Computed values

| Compound | Symmetry | System | Functional | Remark | Result | expt. |
|---|---|---|---|---|---|---|
| orthorhombic Al1 B1 N1 P1 | Pmm2, orthorhombic | - | PET-MAD-S 1.6 (machine-learned potential) | doubtful: it relaxed to a cell whose proportions differ from the given one's by over 8% | mean atomic volume 11 Å³/atom | - |
| tetragonal Mo3 Nb1 | P4/mmm, tetragonal | - | GGA-PBEsol | - | ρ(300 K) 4 micro-ohm cm | - |
| cubic K1 Li2 Sb1 | Fm-3m, cubic | - | r²SCAN | - | electron effective mass m* 0.47 m₀ | - |
| HfTaC2 | P4/mmm | - | GGA-PBEsol | without LO-TO splitting | highest phonon wavenumber at q = 0 (without LO–TO splitting) 645 1/cm | - |
| fluorite-type lanthanum dihydride | Fm-3m, cubic | +1% biaxial strain in the (001) plane, other dimensions held | GGA-PBEsol | - | wavenumber of the lowest-lying optical phonon at the Brillouin zone centre (negative if imaginary) 815.5 1/cm; phonon resistivity ρ_ph perpendicular to c at T = 300 K 17.11 micro-ohm cm; phonon contribution to the c-axis resistivity at 300 K 16.61 micro-ohm cm; λ_e-ph 0.198; electron mean free path (EMFP) at 300 K 10.26 nm | unstrained LaH2 (Fm-3m): resistivity = 30 μΩ cm (295 K) |
| CsCl-type cobalt aluminide | - | -0.8% biaxial strain in the (001) plane | PET-OMat-S (machine-learned potential) | - | strain-induced change in total energy 1.159 meV per atom; mean in-plane normal stress in the tension-positive convention -1.972 GPa | - |
| AlB2-type hafnium diboride | - | at 10 GPa | LDA | - | bulk modulus K 317 GPa | HfB2 (P6/mmm): bulk modulus = 282 GPa (powder, radial X-ray diffraction under pressure) |
| rhombohedral B6 Mo1 Nb2 | R-3m, rhombohedral | - | GGA-PBEsol | - | density ρ 7.146 g/cc; mean nearest-neighbour distance 1.969 Å; cell parameter a 5.318 Å; c lattice constant 9.866 Å; mean bond length at the Nb site for 12-fold coordination 2.420 Å; mean bond length at the Mo site for 12-fold coordination 2.414 Å | - |